Calculated properties

In experiments on LuRu2Si2 (I4/mmm), the volume is 16.06 Å³/atom (diffraction). optB88-vdW predicts that LuRu2Si2 (I4/mmm) has a cell volume per atom of 16.4 Å³/atom.
Measurements on ZnSe (P63mc) find a volume of 22.39 Å³/atom (diffraction). rSCAN predicts that hexagonal ZnSe has a cell volume per atom of 22.6 Å³/atom.
PET-OMAD-S (machine-learned potential) gives monoclinic BiTlTeSe (C2/m) a heat of formation of -0.35 eV/atom.
PET-OMAD-S (machine-learned potential) predicts that trigonal ordered In0.75Al0.25P (P3m1) has a cell volume per atom of 24.1 Å³/atom.
In experiments on unstrained MgAl2C2 (P-3m1), the volume is 11.49 Å³/atom (298 K, diffraction). PBEsol gives T2-MgAl2C2 (P-3m1) (-1% uniaxial strain along [11-20]) a cell volume per atom of 11.3 Å³/atom.
LAK gives antifluorite Li2Se an average electron effective mass of 0.38 m_e.
PBEsol predicts that cubic YAgCs2Br6 (Fm-3m) has a cell volume per atom of 34.1 Å³/atom.
PBEsol gives rhombohedral ordered In0.5Al0.5N (R3m) a G_H of 74.81 GPa, a polycrystalline Young's modulus (Hill) of 194.5 GPa, an elastic tensor component C11 of 278.0 GPa, an elastic tensor component C12 of 103.7 GPa and an elastic tensor component C13 of 89.20 GPa.
PBEsol gives tetragonal TiSb2 (I4/mcm) (+0.5% biaxial strain in the (001) plane) (remark: doubtful) a bulk resistivity at room temperature of 46.2 micro-ohm cm.
PW91 predicts that fluorite-type In2Au has a DOS within ~0.2 eV of E_F of 0.348 states/eV per atom and a mean Fermi speed of 11.33 10⁵ m/s.
Experiment gives NiYSb (F-43m) a volume of 20.96 Å³/atom (diffraction). rSCAN gives half-Heusler NiYSb a cell volume per atom of 21.0 Å³/atom.
optB86b-vdW predicts that A15 SnV3 has a DOS within ~0.2 eV of E_F of 1.461 states/eV per atom.
PBE predicts that zinc-blende CdSe (F-43m) (remark: doubtful: it includes the strain energy of another functional's geometry) has an E − E_WZ of -1.49 meV/atom.
r2SCAN predicts that trigonal B2NP (P3m1) (-0.75% biaxial strain in the (0001) plane) has a calculated minimum direct band gap of 0.954 eV.
Measurements on GaN (P63mc) find a band gap of 3.39 eV (300 K). r²SCANh gives GaN a calculated minimum direct band gap of 3.074 eV.
r2SCAN predicts that Nb2ZrTiN4 (P4mm) has a cell volume per atom of 10.8 Å³/atom.
PBEsol predicts that tetragonal Ca3BN3 (P4/mmm) has a G_H of 27.85 GPa, a polycrystalline Young's modulus (Hill) of 75.49 GPa, an elastic tensor component C11 of 175.1 GPa, an elastic tensor component C12 of 39.67 GPa and an elastic tensor component C13 of 49.30 GPa.
Measurements on CsF (Fm-3m) at ambient pressure find a band gap of 9.8 eV (single crystal, direct). HSE06@PBE predicts that rock-salt CsF (Fm-3m) (at 2 GPa) has a calculated energy gap of 7.57 eV.
In the lab, CsCl (CsCl type, Pm-3m) shows a band gap of 8.3 eV (mostly low-temperature values). HSE06 predicts that B1 CsCl has a calculated minimum direct band gap of 6.277 eV.
PET-OMAD-S+D3(BJ) (machine-learned potential) gives tetragonal Al2GaAs2Sb (I-4m2) a lowest zone-center optical phonon frequency (negative if imaginary) of 62.96 cm-1.
r2SCAN gives V2C (P-3m1) a bulk resistivity at room temperature of 22.8 micro-ohm cm.
PBEsol gives ZrTaGe2 (P4/mmm) a θ_D from elastic constants of 319.6 K.
In the lab, YNaS2 (R-3m) shows a volume of 22.49 Å³/atom (302 K, diffraction). WC predicts that rhombohedral YNaS2 (R-3m) has a cell volume per atom of 22.3 Å³/atom.
PBEsol gives cubic Pd2LiSi (Fm-3m) a cell volume per atom of 12.7 Å³/atom.